DFT results

PdPtS2 in R3m
functional: GGA-PBEsol
calculated bandgap energy: 0.00 eV

Sc5In2N7 in I4/mmm, (001) plane strained biaxially by -0.75%
functional: r²SCAN
calculated bandgap energy: 0.55 eV

ordered Mo0.5W0.5N in Pmm2
functional: DFT-LDA
calculated bandgap energy: 0.00 eV

LaScAl2O6 in P4/mmm, in the unit cell of LaYAl2O6
functional: HSE
calculated bandgap energy: 3.44 eV

PdNiSi in P3m1
functional: LDA (VWN)
calculated bandgap energy: 0.00 eV

4H-silicon carbide, initial structure: P63mc, variant 1
functional: r2SCANh
calculated bandgap energy: 3.22 eV
experimental value: band gap = 3.25 eV (4H, 298 K)

CdHgBr4, sheet, +3.2% uniaxial strain in its plane, at right angles to a shortest lattice vector
functional: HSE06@PBE
calculated bandgap energy: 3.17 eV

K2PtC2 in P-3m1
functional: GW (G0W0 from LDA)
calculated bandgap energy: 1.71 eV

rutile germanium dioxide in P42/mnm
functional: GW (G0W0 from PBE)
calculated bandgap energy: 3.05 eV
experimental value: band gap = 4.68 eV (rutile, 10 K, optical absorption)

SnSi2Ge3 in Imm2, (001) plane strained biaxially by +1.2%
functional: HSE
calculated bandgap energy: 0.82 eV

LiBGeO4 in I-4, (001) plane strained biaxially by -2.4%
functional: HSE06@PBE
calculated bandgap energy: 6.72 eV

WMoGe2Si2 in Amm2, +3% biaxial strain in the (001) plane, other dimensions held
functional: GGA-PBE
calculated bandgap energy: 0.00 eV

ordered W0.5Mo0.5Se2 in P-3m1
functional: r2SCAN+rVV10
calculated bandgap energy: 0.86 eV
experimental value: W0.5Mo0.5Se2 (monolayer, P63/mmc): optical gap = 1.65 eV (monolayer, 12 K, photoluminescence)

Cs2HgTe2 in Pbam, in the unit cell of Cs2HgSe2
functional: GGA-PBE
calculated bandgap energy: 1.79 eV

Ga3As2Sb in P3m1, in the unit cell of In3As2Sb
functional: HSE03
calculated bandgap energy: 0.00 eV

Cu3BrI2 in Cm, Imm2 order
functional: HSEsol
calculated bandgap energy: 2.27 eV